Computed values

When C4H12Si [#62] (at a pressure of 2 GPa) is calculated with DD-r²SCANH, the calculated bandgap is 9.72 eV. When HgLaSbS [#166] ((0001) biaxial strain, ε = -2.4%) is calculated with DFT-HSE06, the calculated bandgap is 0.24 eV. We ran SCAN on Zn3SiSe2F6 [P-3m1] and found that its calculated bandgap is 3.33 eV. Experimentally, In2CuLiSe4 (alloy, I-42d) has a band gap of 1.5 eV. We ran DFT (LDA) on In2CuLiSe4 [#121] and found that its calculated bandgap is 0.20 eV. We ran DFT-r2SCAN on In7P3As3Sb [Imm2] and found that its calculated bandgap is 0.19 eV. We ran DFT-r2SCAN on CsHgTlCl6 [P312] (+3% uniaxial strain along [11-20]) and found that its calculated bandgap is 2.47 eV. We ran WC on SnCuNi2 [#59] and found that its calculated bandgap is 0.00 eV. When C14H18Br2I2N2 [#2] is calculated with v2-sregTM, the calculated bandgap is 2.67 eV. We ran DFT-PBEsol on Ni2SSe2 [#166] (at a pressure of 6 GPa) and found that its calculated bandgap is 0.00 eV. We ran DFT-HSE06 on PdSrBr6 [#166] (remark: doubtful: it relaxed to a cell whose proportions differ from the given one's by over 8%) and found that its calculated bandgap is 1.58 eV. We ran AM05 on SnAl7Cu4Ni2 [#6] and found that its calculated bandgap is 0.00 eV. When WZnN2 [#194] is calculated with DFT-HSE06, the calculated bandgap is 0.91 eV. In the lab, ScN (Fm-3m) shows a band gap of 0.9 eV. When B1 scandium(III) nitride is calculated with HSE12, the calculated bandgap is 1.22 eV. We ran ωB97X on C12H4I4Se2S4 [#2] and found that its calculated bandgap is 3.46 eV. We ran DFT-HSE06 on PbSr2B3P3O15 [#5] (+3% [100] uniaxial strain, lateral dimensions fixed) and found that its calculated bandgap is 6.53 eV. When AlCuZr [#74] (uniaxially strained by +1.5% along [010]) is calculated with DFT-r2SCAN, the calculated bandgap is 0.00 eV.